Calculated properties

At the HSE06 level, Zn2InPN4 [#31] shows a HSE06 maximum zone-center phonon frequency without the non-analytical term correction of 917 1/cm, a HSE06 differential Raman cross section per unit volume of the most intense peak above 50 cm⁻¹ of 98.3 10⁻⁹ per cm and steradian, a HSE06 differential Raman cross section per unit volume summed over all non-LO lines above 50 cm⁻¹ of 357.4 10⁻⁹ per cm and steradian and an area of the most intense Raman band as a percentage of the total spectral area (HSE06) of 28 %.
According to HSE06, Sr(NO3)2 (strontium nitrate) [#205] has a HSE06 maximum zone-center phonon frequency without the non-analytical term correction of 1528 1/cm, a HSE06 differential Raman cross section per unit volume of the most intense peak above 50 cm⁻¹ of 80.0 10⁻⁹ per cm and steradian, a HSE06 differential Raman cross section per unit volume summed over all non-LO lines above 50 cm⁻¹ of 257.5 10⁻⁹ per cm and steradian and an area of the most intense Raman band as a percentage of the total spectral area (HSE06) of 31 %.
At the HSE06+D3 level, PO2F (phosphenic fluoride) [#33] (remark: relaxed again to a b axis 12% shorter than its try's) shows a HSE06 maximum zone-center phonon frequency without the non-analytical term correction of 1409 1/cm, a HSE06 IR intensity ratio I_max/ΣI of 28 %, a HSE06 IIR of the most intense line of 649 km/mol per formula unit, a volume-normalized sum of all IR mode intensities calculated with HSE06 of 45.71 km/mol per Å³ and a HSE06 frequency of the most intense IR mode of 995 1/cm.
At the HSE06 level, Cu2CdBS3Br [Pmn21] shows a HSE06 maximum zone-center phonon frequency without the non-analytical term correction of 840 1/cm, a HSE06 IIR of the most intense line of 1032 km/mol per formula unit, a volume-normalized sum of all IR mode intensities calculated with HSE06 of 16.23 km/mol per Å³ and a HSE06 IR intensity ratio I_max/ΣI of 41 %.
At the HSE06 level, SrNi2F6 [P-31m] shows a HSE06 maximum zone-center phonon frequency without the non-analytical term correction of 457 1/cm, a HSE06 IIR of the most intense line of 1077 km/mol per formula unit, a volume-normalized sum of all IR mode intensities calculated with HSE06 of 14.45 km/mol per Å³, a HSE06 IR intensity ratio I_max/ΣI of 59 % and a HSE06 frequency of the most intense IR mode of 352 1/cm.
According to HSE06, Mn2GeO4 (manganese orthogermanate) [#227] has a HSE06 maximum zone-center phonon frequency without the non-analytical term correction of 751 1/cm, a HSE06 IIR of the most intense line of 2276 km/mol per formula unit, a volume-normalized sum of all IR mode intensities calculated with HSE06 of 61.16 km/mol per Å³ and a HSE06 IR intensity ratio I_max/ΣI of 48 %.
According to HSE06, K4RuF6 [#167] has a HSE06 maximum zone-center phonon frequency without the non-analytical term correction of 426 1/cm, a HSE06 IIR of the most intense line of 466 km/mol per formula unit, a volume-normalized sum of all IR mode intensities calculated with HSE06 of 8.97 km/mol per Å³, a HSE06 IR intensity ratio I_max/ΣI of 28 % and a HSE06 frequency of the most intense IR mode of 373 1/cm.
At the HSE06 level, KAg2SbS4 [#121] shows a HSE06 maximum zone-center phonon frequency without the non-analytical term correction of 383 1/cm, a HSE06 IIR of the most intense line of 448 km/mol per formula unit, a volume-normalized sum of all IR mode intensities calculated with HSE06 of 7.45 km/mol per Å³ and a HSE06 IR intensity ratio I_max/ΣI of 29 %.
At the HSE06 level, NaCoPtO4 [Imma] shows a HSE06 maximum zone-center phonon frequency without the non-analytical term correction of 675 1/cm, a HSE06 IIR of the most intense line of 1097 km/mol per formula unit, a volume-normalized sum of all IR mode intensities calculated with HSE06 of 44.98 km/mol per Å³, a HSE06 IR intensity ratio I_max/ΣI of 32 % and a HSE06 frequency of the most intense IR mode of 563 1/cm.
At the HSE06 level, delafossite copper gallium oxide shows a HSE06 maximum zone-center phonon frequency without the non-analytical term correction of 729 1/cm, a HSE06 IIR of the most intense line of 1385 km/mol per formula unit, a volume-normalized sum of all IR mode intensities calculated with HSE06 of 47.57 km/mol per Å³, a HSE06 IR intensity ratio I_max/ΣI of 66 % and a HSE06 frequency of the most intense IR mode of 379 1/cm. In the lab, it shows a highest zone-centre phonon of 729 cm⁻¹ (rhombohedral delafossite, Raman spectroscopy).
At the HSE06+D3 level, beta-yttrium fluoride shows a HSE06 maximum zone-center phonon frequency without the non-analytical term correction of 518 1/cm, a HSE06 IR intensity ratio I_max/ΣI of 21 %, a HSE06 IIR of the most intense line of 274 km/mol per formula unit, a volume-normalized sum of all IR mode intensities calculated with HSE06 of 27.01 km/mol per Å³ and a HSE06 frequency of the most intense IR mode of 257 1/cm. In the lab, it shows a highest zone-centre phonon of 514 cm⁻¹ (295 K, polarized Raman).
At the HSE06+D3 level, Hg2BeTe3 [#36] shows a HSE06 maximum zone-center phonon frequency without the non-analytical term correction of 482 1/cm, a HSE06 IR intensity ratio I_max/ΣI of 23 %, a HSE06 IIR of the most intense line of 258 km/mol per formula unit, a volume-normalized sum of all IR mode intensities calculated with HSE06 of 6.52 km/mol per Å³ and a HSE06 frequency of the most intense IR mode of 465 1/cm.
According to HSE06, Li2MgF4 [#166] has a HSE06 maximum zone-center phonon frequency without the non-analytical term correction of 522 1/cm, a HSE06 IIR of the most intense line of 759 km/mol per formula unit, a volume-normalized sum of all IR mode intensities calculated with HSE06 of 27.48 km/mol per Å³ and a HSE06 IR intensity ratio I_max/ΣI of 38 %.
According to HSE06+D3, SiSe (silicon monoselenide) [#36] has a HSE06 maximum zone-center phonon frequency without the non-analytical term correction of 559 1/cm, a HSE06 differential Raman cross section per unit volume of the most intense peak above 50 cm⁻¹ of 4669.3 10⁻⁹ per cm and steradian, an area of the most intense Raman band as a percentage of the total spectral area (HSE06) of 45 %, a HSE06 differential Raman cross section per unit volume summed over all non-LO lines above 50 cm⁻¹ of 10383.6 10⁻⁹ per cm and steradian and a HSE06 Raman shift of the most intense line of 67 1/cm.
At the HSE06+D3 level, ZnF2 [P-3m1] shows a HSE06 maximum zone-center phonon frequency without the non-analytical term correction of 391 1/cm, a HSE06 IR intensity ratio I_max/ΣI of 82 %, a HSE06 IIR of the most intense line of 483 km/mol per formula unit, a volume-normalized sum of all IR mode intensities calculated with HSE06 of 15.98 km/mol per Å³ and a HSE06 frequency of the most intense IR mode of 286 1/cm. Experimentally, ZnF2 (rutile, P42/mnm) has a highest zone-centre phonon of 522 cm⁻¹ (single crystal, B2g mode).
At the HSE06+D3 level, N2O3 (dinitrogen trioxide) [#19] shows a HSE06 maximum zone-center phonon frequency without the non-analytical term correction of 2018 1/cm, a HSE06 IR intensity ratio I_max/ΣI of 26 %, a HSE06 IIR of the most intense line of 514 km/mol per formula unit, a volume-normalized sum of all IR mode intensities calculated with HSE06 of 26.58 km/mol per Å³ and a HSE06 frequency of the most intense IR mode of 1712 1/cm.